| Formula | Space group | experiment | Theory | Volume [Å3/atom] |
|---|---|---|---|---|
| HfZr2SnSe8 | C2/m, No. 12 | - | PBE+D3(BJ) | 24.7 |
| In2GaSeS3 | P3m1 | - | r²SCAN+D3(BJ) | 24.7 |
| Cu2FI | P3m1 | - | PBEsol | 18.5 |
| W2MoSi6 | C2/m, No. 12 | - | PET-OMat-S (machine-learned potential) | 13.6 |
| HgZnS2 | P63mc | - | r2SCAN | 22.6 |
| Ag2HgSiTe4 | I-42m, No. 121 | - | r2SCAN | 31.6 |
| CrNbO4 | I41md | - | PBE | 11.1 |
| Fe5Co | Cmmm, No. 65 | - | MACE-MPA-0 (machine-learned potential) | 11.8 |
| SrPbZrTiO6 | Pm, No. 6 | - | SevenNet-l3i5 (machine-learned potential) | 14.1 |
| Cu3AgO2 | R-3m | - | PBE | 14.7 |
| hexagonal CoNiP | - | - | PBE | 10.8 |
| gallium antimonide | Pa-3, No. 205 | - | PET-OMat-S (machine-learned potential) | 27.4 |
| PrCuAl3 | I4mm, No. 107 | - | PET-OMat-S (machine-learned potential) | 19.3 |
| BaAl2Si2 | Pnma, No. 62 | volume = 23.12 Å³/atom (10 K, diffraction) | MACE-MPA-0 (machine-learned potential) | 23.5 |
| ScAl3O6 | R3 | - | MACE-MPA-0 (machine-learned potential) | 9.4 |
| Ba2Pb2Hf2ZrTiO12 | Fmmm, No. 69 | - | SevenNet-l3i5+D3(BJ) (machine-learned potential) | 14.1 |
| BaSr3BiSb | Imm2, No. 44 | - | LDA | 36.3 |
| Na2BiSbSe4 | Imma, No. 74 | - | PBE | 26.9 |
| 4H-Cu | P63/mmc | Cu (Fm-3m): volume = 11.81 Å³/atom (diffraction) | PET-OMat-S (machine-learned potential) | 11.8 |
| beta-Ge3N4 | P63/m | - | PBE | 12.7 |
| W7Ta | P-4m2, No. 115 | - | PET-OMAD-S (machine-learned potential) | 16.2 |
| bcc tungsten | - | volume = 15.85 Å³/atom (diffraction) | CHGNet 0.3.0 (machine-learned potential) | 16.2 |
| TiZrGeSi3 | C222, No. 21 | - | PBEsol | 15.5 |
| MnP-type ZrTe | Pnma | volume = 24.20 Å³/atom (293 K, diffraction) | PBE | 24.7 |